DFT results

trigonal Br6CsHgIn in No. 149, at the lattice parameters of CsHgInCl6 / HSE06+BSE / lowest direct exciton binding energy: 0.943 eV / lowest bright exciton energy: 2.740 eV / n(589 nm) with excitonic effects: 2.112
monoclinic GaN2Y in No. 10 / HSE06 / lowest zone-center optical phonon frequency (negative if imaginary): -282.8 cm-1
tetragonal O3W in No. 130 / HISS / calculated band-gap energy: 2.66 eV [observed: O3W (P21/c): band gap 2.72 eV]
hexagonal AsTi in No. 187 / MACE-MPA-0 (machine-learned potential) / lowest zone-center optical phonon frequency (negative if imaginary): 190.5 cm-1
trigonal AsNO in No. 145, at the lattice parameters of PNO / r2SCAN / mean nearest-neighbour (NN) spacing: 1.714 Å / mean distance between the arsenic site and the 4 closest atoms: 1.725 Å
cubic Rh2Sb in No. 225 / OFR2 / DOS near E_F (about ±0.2 eV): 0.410 states/eV per atom / avg. Fermi velocity v_F: 7.204 10⁵ m/s
D022 Pd3V, (001) plane strained biaxially by -1% / LDA (VWN) / DOS near E_F (about ±0.2 eV): 0.904 states/eV per atom / avg. Fermi velocity v_F: 2.805 10⁵ m/s / largest single-site spin moment (m_max): 0.000 μ_B
cubic HfNZr3 in No. 221 / BEEF-vdW (remark: without LO-TO splitting) / maximum zone-center phonon frequency (no LO-TO splitting): 466 cm-1
hexagonal Al3Ga2IrSc3 in No. 189 / r2SCAN / electron-phonon resistivity at 300 K: 26.9 μΩ-cm
orthorhombic AlO3Y in No. 62, at 9 gigapascals / LDA / volume: 9.4 Å³ per atom [observed: AlO3Y (P63/mmc) at ambient pressure: volume 12.34 Å³/atom (diffraction)]
tetragonal Fe2PdPt in No. 123 / SevenNet-l3i5 (machine-learned potential) / elastic stiffness constant C44: 64.77 GPa / Poisson's ratio from the Hill-averaged bulk and shear moduli: 0.367 / longitudinal acoustic velocity (polycrystalline average): 4.503 km/s / isotropic aggregate V_S: 2.065 km/s / Debye characteristic temperature from elastic data: 287.7 K
monoclinic Ag2CaSSiTe3 in No. 8 / AM05 / volume: 28.5 Å³ per atom
rhombohedral CuSr2Zn in No. 160 / HSE06+D3(BJ) / formation energy from the elements: -0.05 eV atom⁻¹
cubic LaRhTe in No. 216 / r2SCAN / conduction-band effective mass: 0.37 m₀
monoclinic BrCl2HRb4 in No. 10 / HSE06 / calculated band-gap energy: 4.44 eV
monoclinic AgAl2IS3 in No. 8 / PBEsol / calculated band-gap energy: 1.74 eV